{"compound": "RbBr₄", "space_group": "P1, No. 1", "method": "r²SCAN+rVV10", "elastic shear modulus [GPa]": 4, "E [GPa]": 11}
{"compound": "Co₂Zr₃", "space_group": "C2/m, No. 12", "method": "r2SCAN", "remark": "the magnetic order is undecided", "net magnetic moment μ [μB/atom]": 0.09}
{"compound": "Sn₇Co₃", "space_group": "Im3̄m, No. 229", "method": "r2SCAN", "enthalpy of formation [eV/atom]": 0.12}
{"compound": "Sb2O3", "space_group": "Pccn", "measured": "density = 5.67 g/cm³ (orthorhombic (valentinite), 298 K); Sb2O3 (phase not stated): cohesive energy = 4.14 eV per atom (heats of formation)", "method": "r2SCAN", "calculated density [g cm⁻³]": 5.66, "decomposition energy (negative if stable) [meV/atom]": -55, "cohesive energy [eV/atom]": 4.13}
{"compound": "InCoSc₂", "space_group": "P4/mmm, No. 123", "method": "r2SCAN", "calculated density [g cm⁻³]": 5.73, "decomposition energy (negative if stable) [meV/atom]": -9, "cohesive energy [eV/atom]": 4.26, "electronic density of states at the Fermi level N(EF) [per eV per atom]": 0.44}
{"compound": "SrSiF₆", "space_group": "Fm3̄m, No. 225", "method": "r2SCAN", "elastic shear modulus [GPa]": 22, "E [GPa]": 59}
{"compound": "MnCuCs₂Cl₆", "space_group": "I4/mmm, No. 139", "method": "r²SCANh", "computed bandgap energy [eV]": 1.34}
{"compound": "Ca3Al2O6", "space_group": "C2/m", "method": "AFQMC on cohesion (against r²SCAN)", "auxiliary-field quantum Monte Carlo correction to the cohesive energy [eV/atom]": -0.11}
{"compound": "Pd₅Mn", "space_group": "Cmmm, No. 65", "method": "r2SCAN", "remark": "the magnetic order is undecided", "net magnetic moment μ [μB/atom]": 0.92}
{"compound": "VTcOF₅·4H₂O", "space_group": "P2₁, No. 4", "system": "element: V", "method": "PBEsol+U+V (U and V by linear response)", "maximum local magnetic moment (PBEsol+U+V) [Bohr magnetons]": 1.45}
{"compound": "RhNiGe₂", "space_group": "Pmc2₁, No. 26", "method": "r2SCAN", "elastic shear modulus [GPa]": 69, "E [GPa]": 182}
{"compound": "CaLi₂GeO₄", "space_group": "I4̄2m, No. 121", "method": "AFQMC on cohesion (against r²SCAN)", "auxiliary-field quantum Monte Carlo correction to the cohesive energy [eV/atom]": 0.00}
{"compound": "ScSeS", "space_group": "Pnma, No. 62", "method": "G0W0 with spin-orbit coupling", "computed bandgap energy [eV]": 2.20}
{"compound": "olivine-type Al₂MgS₄", "measured": "volume = 19.10 Å³/atom (diffraction)", "method": "r2SCAN", "V/N [Å³/atom]": 19.2}
{"compound": "AuLaBaS₃", "space_group": "Cmcm, No. 63", "method": "G0W0 from r²SCAN (with r²SCAN's spin-orbit coupling added)", "computed minimum direct band gap (G0W0+SOC) [eV]": 2.81, "computed minimum direct gap minus fundamental gap from G0W0 with spin-orbit coupling [eV]": 0.03}
{"compound": "LaRu5", "space_group": "P6/mmm", "method": "r2SCAN", "maximum local magnetic moment [Bohr magnetons]": 1.20, "μ0M [T]": 0.54, "abs(P(EF)) [%]": 2, "energy by which FM order is favored over the best competing order [meV per magnetic atom]": 20.5}
{"compound": "zircon-type LuVO4", "space_group": "I41/amd", "system": "(100) surface", "method": "r2SCAN", "surface formation energy [J m-2]": 0.68}
{"compound": "TaTm₅N₆", "space_group": "C2/m, No. 12", "method": "r²SCAN+DMFT at 600 K, paramagnetic", "remark": "4f moments left out; 4f levels left out", "m*/m_DFT from DMFT": 1.03, "Sommerfeld coefficient γ per formula unit from DMFT [mJ/(mol K²)]": 4.9, "DMFT instantaneous local magnetic moment [Bohr magnetons]": 1.481, "DMFT persistent local moment [Bohr magnetons]": 0.07, "charge gap of the paramagnetic DMFT solution [eV]": 0.0}
{"compound": "MoV₃O₆", "space_group": "R3, No. 146", "system": "double counting: fixed, bands: pbesol, kelvin: 600", "method": "PBEsol+DMFT at 600 K with a fixed double counting, paramagnetic", "charge gap of the paramagnetic DMFT solution [eV]": 0.0, "DMFT long-time local moment along one axis in the paramagnetic state, maximum over sites [Bohr magnetons]": 1.88, "max. local √⟨m_z²⟩ (DMFT) [Bohr magnetons]": 2.24}
{"compound": "TiV2C2", "space_group": "R-3m", "system": "(01-18) surface", "method": "r2SCAN", "surface formation energy [J m-2]": 2.48}
{"compound": "zinc blende GeSi (210)", "method": "r2SCAN", "IP [eV]": 4.83}
{"compound": "Cd₂BaO₃ (100)", "space_group": "Pmmn, No. 59", "method": "r²SCAN+rVV10", "IP [eV]": 4.55}
{"compound": "HgMgTe₂ (011̄5)", "space_group": "R3m, No. 160", "method": "r2SCAN", "remark": "may be polar", "surface formation energy [J m-2]": 0.33}
{"compound": "Cu3SiO4", "space_group": "C2", "method": "HSE06", "net magnetic moment μ [μB/atom]": 0.00}
{"compound": "pyrochlore Sc₂Si₂O₇", "space_group": "Fd3̄m, No. 227", "method": "r2SCAN", "B0 [GPa]": 267}
{"compound": "In₄HgMg₁₅ (115)", "space_group": "P4/mmm, No. 123", "method": "r2SCAN", "surface formation energy [J m-2]": 0.57}
{"compound": "YGe3", "space_group": "Cmcm", "method": "PBEsol", "elastic shear modulus [GPa]": 57, "E [GPa]": 139}
{"compound": "stannite Cu2ZnGeSe4", "space_group": "I-42m", "measured": "Cu2ZnGeSe4 (I-4): band gap = 1.38 eV (powder, diffuse reflectance)", "method": "HSE06", "computed bandgap energy [eV]": 0.81}
{"compound": "Al₂BeSiN₄", "space_group": "Pmn2₁, No. 31", "method": "r2SCAN", "B0 [GPa]": 218}
{"compound": "Sn₃CuHf₅ (112̄2)", "space_group": "P6₃/mcm, No. 193", "method": "PBEsol", "surface formation energy [J m-2]": 1.74}
{"compound": "Co₂FeY₂", "space_group": "Cmce, No. 64", "method": "r2SCAN", "enthalpy of formation [eV/atom]": -0.06}
{"compound": "Ba2HBr2F", "space_group": "P4/nmm", "method": "AFQMC on cohesion (with the RPA's size correction)", "atomisation energy per atom calculated with AFQMC [eV/atom]": 4.182, "proportion of the cohesion energy arising from correlation effects [%]": 24}